Computed values

Zr2TiSiO8 (space group Cmm2) / PBE0 / theoretical bandgap energy 4.52 eV
MgGeO3 (space group R32, no. 155), at 8 GPa / HSE06@PBE / theoretical bandgap energy 4.88 eV; vs experiment: MgGeO3 (Pbca) at ambient pressure: optical gap 5.68 eV (polycrystal, 295 K, diffuse reflectance)
ordered Mg0.5Cd0.5HfO3 (space group R3, no. 146), +3.38% shear strain between [0001] and [11-20] / PBEsol / theoretical bandgap energy 3.57 eV
ordered In0.25Al0.5Ga0.25As0.75Sb0.25 (space group Cm, no. 8), Cm order with 46% unlike pairs / HSE06 / theoretical bandgap energy 1.03 eV
YLuO3 (space group P3m1, no. 156) / GW (G₀W₀@PBE) (remark: doubtful) / theoretical bandgap energy 4.32 eV
LuB3O6 (space group C2, no. 5) / r2SCAN / theoretical bandgap energy 5.54 eV
ordered TiSSe0.25Te0.75 (space group Pm, no. 6), on the lattice of Mo4S4SeTe3 / PBE+D3(BJ) / theoretical bandgap energy 0.00 eV
ordered Ga1.5Al0.5O3 (space group R3, no. 146) / HSE06@PBE / theoretical bandgap energy 4.66 eV; vs experiment: Ga1.5Al0.5O3 (alloy, monoclinic beta, C2/m): band gap 5.15 eV (film, XPS energy loss onset)